Q: What does hybrid DFT (HSE06) give for orthorhombic Au₃AsS₄ (Pmn2₁)?
A: The computed band gap is 2.19 eV.

Q: What does DFT (r2SCAN) give for tetragonal Mg₃Ag₇In₂ (I4/mmm)?
A: The computed band gap is 0.00 eV.

Q: What does hybrid DFT (HSE06) give for monoclinic Mg₈Cd₁₆Zn₇CrSe₃₂ (C2)?
A: The computed band gap is 1.82 eV.

Q: What does hybrid DFT (HSE06) give for triclinic Bi₈In₄Nb₃TcO₂₈ (P1)?
A: The computed band gap is 2.20 eV.

Task: estimate the DD-RSH-CAM with spin-orbit coupling result for wurtzite-derived Zn₂SbN₃ (Cmc2₁).
Answer: computed band gap 1.76 eV
In experiments on Zn2SbN3 (alloy, P63mc), the band gap is 1.55 eV (film, 4.25 K, near-band-edge photoluminescence).

Q: What does hybrid DFT (HSE06) give for rhombohedral Pb₄Sb₂Te₇ (R3̄m)?
A: The computed band gap is 0.73 eV.

Task: estimate the DFT-PBEsol result for tetragonal Sc₄ZrN₄ (I4/m).
Answer: computed band gap 0.00 eV

Task: estimate the hybrid DFT (HSE06) result for hexagonal InCl₃ (P6₃/mmc).
Answer: computed band gap 4.28 eV

Task: estimate the HSEsol result for monoclinic Ag₈In₈Te₇Se₈S (C2).
Answer: computed band gap 0.91 eV

Q: What does hybrid DFT (HSE06) give for tetragonal BaLa₂PtO₅ (P4/mbm)?
A: The computed band gap is 3.66 eV.

Task: estimate the hybrid DFT (HSE06) result for tetragonal Ca₂₆Pb(O₂)₂₇ (I4/mmm).
Answer: computed band gap 4.72 eV

Task: estimate the hybrid DFT (HSE06) result for monoclinic K₂Si₂O₅ (C2/c).
Answer: computed band gap 5.90 eV

Q: What does hybrid DFT (HSE06) give for monoclinic Ag₂BeSnSeS₃ (Cm)?
A: The computed band gap is 1.22 eV.

Task: estimate the evGW0 result for orthorhombic InAsSe (Pnma).
Answer: computed band gap 1.53 eV

Task: estimate the hybrid DFT (HSE06) result for AuIn8As7S32 (P1).
Answer: computed band gap 1.00 eV

Q: What does hybrid DFT (HSE06) give for triclinic Rb₂Se₂O₅ (P1)?
A: The computed band gap is 4.81 eV.

Task: estimate the hybrid DFT (HSE06) result for trigonal K₂Pt(CN)₆ (P3̄1m).
Answer: computed band gap 7.32 eV

Task: estimate the hybrid DFT (HSE06) result for LiAg7Cr8Hf8S32 (Fmm2).
Answer: computed band gap 1.68 eV

Task: estimate the r2SCANh result for rhombohedral CaZn₇(O₂)₈ (R3̄).
Answer: computed band gap 4.12 eV

Q: What does r2SCANh give for orthorhombic Ba₈PbZn₁₅O₂₄ (Fmm2)?
A: The computed band gap is 2.42 eV.

Q: What does r2SCANh give for LiNbWO6 (P-421m)?
A: The computed band gap is 3.73 eV.

Task: estimate the hybrid DFT (HSE06) result for orthorhombic MgMnTe₂ (Pna2₁).
Answer: computed band gap 3.30 eV

Task: estimate the r2SCAN+U+rVV10 result for 2H-YCuO₂.
Answer: computed band gap 3.29 eV
Measurements on YCuO2 (phase not stated) find an optical gap of 3.5 eV.

Task: estimate the hybrid DFT (HSE06) result for Li5Fe7O12 (C2).
Answer: computed band gap 1.52 eV